elpasolite CeNaCs2Cl6 / r²SCAN / largest single-site spin moment (m_max): 0.989 Bohr magnetons
Cs2AgFeCl6 (Fm-3m) / r²SCAN (remark: not the ground state) / largest single-site spin moment (m_max): 4.035 Bohr magnetons; vs experiment: ordered moment 3.5 μB (for Fe, 1.5 K, neutron powder diffraction)
SiO2 (Pmma), F-on-O substitution (site 2 of 4), 1 in every 24 substituted / TASK (remark: doubtful: the cell's symmetry or starting geometry may have kept it from a lower structure) / largest single-site spin moment (m_max): 0.117 Bohr magnetons
scheelite-type NdAsO4, (001)-oriented surface, slab thickness = 5.7 Å / HSE06 / largest single-site spin moment (m_max): 2.896 Bohr magnetons
WCoSrBaO6 (F-43m) / HSE06 (remark: not the ground state) / largest single-site spin moment (m_max): 2.731 Bohr magnetons
CsGaSe2 (C2/c), neutral Cs vacancy, 32-atom cell / HSE06 / largest single-site spin moment (m_max): 0.074 Bohr magnetons
CrNaK2H6 (Fm-3m), (110)-oriented surface, slab thickness = 5.7 Å / r²SCAN / largest single-site spin moment (m_max): 3.018 Bohr magnetons
V2TaNbO8 (Immm) / r2SCAN+D3(BJ) / largest single-site spin moment (m_max): 1.596 Bohr magnetons
GaNi2AgF8 (Cmmm), (010)-oriented surface, slab thickness = 10.1 Å / HSE06 / largest single-site spin moment (m_max): 1.802 Bohr magnetons
O′3-type Na3SbCo2O6 / GGA-PBEsol / largest single-site spin moment (m_max): 2.540 Bohr magnetons; vs experiment: ordered moment 1.79 μB (for Co, 1.5 K, neutron powder diffraction)
K2NiF4-type Ca2SiO4 (I4/mmm), W-on-Si substitution, 1 in every 5 substituted / GGA-PBEsol (remark: doubtful: two programs disagree under PBEsol) / largest single-site spin moment (m_max): 0.895 Bohr magnetons
CrCdO6I (P312) / r²SCAN (remark: not the ground state) / largest single-site spin moment (m_max): 2.509 Bohr magnetons
MnAuCs2Br6 (I4/mmm), (100)-oriented surface, slab thickness = 3.9 Å / r2SCAN+rVV10 / largest single-site spin moment (m_max): 3.914 Bohr magnetons
EuRbS2 (R-3m), (11-20)-oriented surface, slab thickness = 6.2 Å / HISS (remark: doubtful: the result may have an error that comes from the set-up or the analysis) / largest single-site spin moment (m_max): 6.219 Bohr magnetons
SnMnTl2Cl6 (R-3), (10-10)-oriented surface, slab thickness = 8.6 Å / r²SCAN (remark: not the ground state) / largest single-site spin moment (m_max): 4.453 Bohr magnetons
MoGe2O6 (C2/c) / HSEsol / largest single-site spin moment (m_max): 1.209 Bohr magnetons